Computed values

Formula & Symmetry & System & experiment & Theory & Remark & Result \\
\hline
CaSiTeO$_6$ & #149 & - & - & PET-MAD-S 1.6 (machine-learned potential) & - & bulk modulus 126 GPa \\
RbNa$_2$SbSeS$_3$ & #8 & - & - & G0W0+BSE & - & binding energy of the lowest direct exciton 1.069 eV; energy of the lowest bright exciton 3.464 eV; refractive index at 589 nm with excitons 2.070 \\
ordered Cs$_{0.25}$K$_{0.75}$Cl & #65 & - & - & r2SCAN+D4 & doubtful & hole mass (harmonic mean over directions) 1.839 m_e \\
AlBP$_2$ & #160 & - & - & r2SCAN meta-GGA & - & lattice constant a 3.525 Å; lattice constant c 17.83 Å; density 2.589 g/cm³; mean distance to the nearest neighbour 2.083 Å; shortest distance from Al to its first shell of neighbours 2.262 Å; longest distance from Al to its first shell of neighbours 2.367 Å \\
Ba2CdSeO6 & Fm-3m & - & - & PET-OMAD-S (machine-learned potential) & - & volume 13.5 Å³ per atom \\
silver tin fluoride AgSnF$_3$ & #1 & - & - & vdW-DF-cx & - & calculated band gap 1.53 eV \\
magnesium zinc oxide Mg$_2$ZnO$_3$ & #9 & under biaxial strain of -2.4% in the (001) plane & - & r2SCAN meta-GGA & - & lattice constant a 5.447 Å; lattice constant b 9.423 Å; lattice constant c 5.656 Å; density 3.918 g/cm³; mean distance to the nearest neighbour 1.946 Å; shortest distance from Zn to its first shell of neighbours 1.960 Å \\
CsSnBr3 & I4/mcm & - & - & DFT (PBEsol) & without LO-TO splitting & top optical phonon 151 cm⁻¹ \\
chalcopyrite BeSiAs$_2$ & - & - & - & HSE06 hybrid DFT & - & calculated band gap 1.69 eV \\
calcium tantalum oxide Ca$_3$Ta$_2$O$_8$ & #166 & - & - & MACE-MPA-0 (machine-learned potential) & doubtful: the cell is unstable against strain in DFT & elastic constant C11 119.4 GPa; elastic constant C12 67.64 GPa; elastic constant C13 70.74 GPa; elastic constant C33 221.5 GPa; elastic constant C44 -57.23 GPa \\
Ta3Mo & Immm & - & - & DFT-LDA & - & calculated band gap 0.00 eV \\
Mg$_3$Hg$_2$Se$_3$Te$_2$ & #8 & - & - & HISS+SOC & - & volume 29.6 Å³ per atom \\
KGaF3 & P-1 & - & - & DFT (PBEsol) & - & bulk modulus 16 GPa \\
aluminium phosphate & #82 & - & AlPO4 (berlinite, P3121): bulk modulus 29.3 GPa (single crystal, 298 K, adiabatic) & DFT (PBEsol) & - & bulk modulus 19 GPa \\
ordered GaP$_{0.4}$Sb$_{0.6}$ & #44 & - & GaP0.4Sb0.6 (alloy, zinc blende, F-43m): band gap 1.04 eV (film, 300 K, spectroscopic ellipsometry) & HISS+SOC & - & calculated smallest direct gap 1.032 eV \\
spinel zirconium(IV) nitride & - & - & Zr3N4 (phase not stated): density 5.9 g/cm³ & HSE06 hybrid DFT & - & density 5.805 g/cm³; mean distance to the nearest neighbour 2.128 Å; lattice constant a 9.104 Å; mean distance from Zr to its 4 nearest neighbours 2.169 Å \\